| compound | symmetry | system | functional | remark | result | expt. |
|---|---|---|---|---|---|---|
| NbRu3B | Pm-3m | - | HISS+SOC | - | density of electronic states g(E) within roughly 0.2 eV on either side of the Fermi level 0.180 states/eV per atom; Voigt–Reuss–Hill shear modulus 212.7 GPa; Hill-averaged Young's modulus 521.9 GPa; second-order elastic constant C11 681.5 GPa; second-order elastic constant C12 137.0 GPa; second-order elastic constant C44 180.2 GPa | - |
| monoclinic SrPb5Si2Cl4 | C2/m | - | LDA | doubtful: it includes the strain energy of another functional's geometry | formation energy referenced to the Immm phases of Sr3SiCl2 and Pb3SiCl2 -67.39 meV per atom | - |
| cubic perovskite CsHgF3 | Pm-3m | -1.2% biaxial strain parallel to (111) | PET-OMat-S (machine-learned potential) | - | E_strain 1.071 meV per atom; average in-plane stress (tensile positive) -0.703 GPa | - |
| tetragonal Li2BaSrSb2 | P-4m2 | - | AFQMC | - | energy of cohesion 2.998 eV/atom | - |
| wurtzite CdTe | P63mc | +1.5% shear strain between [11-20] and [1-100] | GGA-PBEsol | - | calculated smallest direct gap 0.653 eV | CdTe (P63mc): band gap 1.47 eV (film, UV-Vis absorption) |
| tetragonal Ba2SrLa3Ca6 | I4mm | - | vdW-DF3-opt1 | - | density of electronic states g(E) within roughly 0.4 eV on either side of the Fermi level 1.456 states/eV per atom | - |
| tetragonal BeAg2PbSe4 | I-4 | in the BeAg2GeSe4 lattice | HISS+SOC | - | calculated bandgap 1.3 eV | - |
| argyrodite Li6PO5Cl | - | - | HSE | - | calculated smallest direct gap 7.192 eV | - |